First-principles data

IrWO5 [Amm2], N substituting for O (next to 2 Ir and 1 W), 1 in 20 | DFT-PBEsol | N(E) within ~0.4 eV of E<sub>F</sub>: 0.262 states/eV per atom
YMnCo4 [F-43m], neutral Mn-on-Y antisite, 24-atom cell | DFT-HSE06 | N(E) within ~0.4 eV of E<sub>F</sub>: 0.337 states/eV per atom | spin polarisation in the vicinity of the Fermi level: -24.80 % | total magnetic moment per cell: 46.54 μ_B | largest on-site spin moment: 4.143 μ_B
In<sub>3</sub>Ga<sub>5</sub>P<sub>7</sub>As [Cm], Ge at the Ga position (site 2 of 5), 1 in 10 | DFT-HSE06 (remark: doubtful) | calculated widest DOS gap near the Fermi level E<sub>F</sub>: 0.556 eV | total magnetic moment per cell: 0.500 μ_B | largest on-site spin moment: 0.082 μ_B
ordered InAs<sub>0.4</sub>Sb<sub>0.6</sub> [Cm], Si at the Sb position (site 2 of 3), 1 in 9 | DFT-r2SCAN (remark: doubtful) | substitution energy E<sub>sub</sub>: 1.19 eV
ScAs [P6<sub>3</sub>/mmc], neutral Sc vacancy defect, 32-atom cell | mBEEF | N(E) within ~0.4 eV of E<sub>F</sub>: 0.266 states/eV per atom
wurtz-stannite Cu<sub>2</sub>CdSiS<sub>4</sub> | evGW0@r2SCAN | calculated widest DOS gap near the Fermi level E<sub>F</sub>: 1.828 eV | calculated energy of the lowest unoccupied state relative to the highest occupied state: 1.828 eV; vs lab value: band gap 2.45 eV (orthorhombic)
YSi2 [P6/mmm] | DFT-r2SCAN | lattice parameter a: 4.073 Å | lattice parameter c: 3.994 Å; vs lab value: a = 3.83, c = 4.14 Å (diffraction)
MnNi2Al3, (110) film, about 8 Å thick, with Zn for the outermost Al | DFT-HSE06 (remark: doubtful) | spin polarisation in the vicinity of the Fermi level: -21.96 %
Ti<sub>2</sub>MnFe [P4/mmm], (110) slab, 4.1 Å film | PBEsol+DMFT | maximum long-time d-shell magnetic moment in the paramagnetic phase: 1.530 μ_B | largest instantaneous d-shell magnetic moment: 2.439 μ_B | QP mass enhancement: 2.215
Ca<sub>3</sub>Pt<sub>4</sub>Zn<sub>7</sub> [P-1], Cd at the Ca position (18-fold site), 1 in 6 | DFT-HSE06 | substitution energy E<sub>sub</sub>: 1.62 eV
CaCrF<sub>6</sub> [R-3], neutral F vacancy defect, 32-atom cell | DFT-r2SCAN | total magnetic moment per cell: 9 μ_B | largest on-site spin moment: 2.228 μ_B
Ti<sub>5</sub>RhCo<sub>4</sub> [P4/mmm] | DFT-PBEsol | formation energy per atom: -0.48 eV per atom
TaPdTe<sub>2</sub> [P2<sub>1</sub>/c], 2D form, 1 layer | DFT (LDA) | vacuum work function: 4.58 eV
VFePtPd [I-4m2] | SevenNet-l3i5 (machine-learned potential) (remark: without LO-TO splitting) | ω<sub>max</sub>(Γ): 213 cm-1
D03-ordered Fe<sub>3</sub>Al | optB86b-vdW | N(E) within ~0.4 eV of E<sub>F</sub>: 1.062 states/eV per atom | spin polarisation in the vicinity of the Fermi level: -23.03 % | largest on-site spin moment: 2.317 μ_B; vs lab value: ordered moment 2.2 μB (for Fe, Fe site with eight Fe neighbours)
NiBi<sub>4</sub> [P4/nbm], (100) slab, 9.7 Å film | DFT (LDA) (remark: doubtful: it includes the strain energy of another functional's geometry) | surface formation energy: 0.64 J/m2
Ni<sub>2</sub>CuAl<sub>2</sub> [P3m1], (11-20) slab, 4.0 Å film | DFT-HSE06 (remark: doubtful: it includes the strain energy of another functional's geometry) | surface formation energy: 1.58 J/m2
ZnSc<sub>2</sub>SnN<sub>4</sub> [Pm] | LAK | orientationally averaged effective hole mass (harmonic average): 2.368 m₀
TiSiO<sub>4</sub> [P-42<sub>1</sub>m], (001) slab, 17.1 Å film | DFT-PBEsol | electron affinity χ: 3.40 eV
Al6PAs5 [C2], neutral Al vacancy (site 1 of 3), 48-atom cell | DFT-r2SCAN | total magnetic moment per cell: 3 μ_B | largest on-site spin moment: 0.374 μ_B
BaPdBiSb [Cmcm] | DFT-PBEsol | volume: 28.6 A^3/atom
BaCuCrAs2 [I-4m2] | DFT-PBEsol | volume: 20.8 A^3/atom
TiVO<sub>4</sub> [Pmma], (110) slab, 7.9 Å film | vdW-DF2 | N(E) within ~0.2 eV of E<sub>F</sub>: 0.271 states/eV per atom | spin polarisation in the vicinity of the Fermi level: 73.73 % | largest on-site spin moment: 1.310 μ_B
FeCo<sub>4</sub>Pd<sub>5</sub>PtCu [Pm] | DFT-PBEsol | volume: 12.9 A^3/atom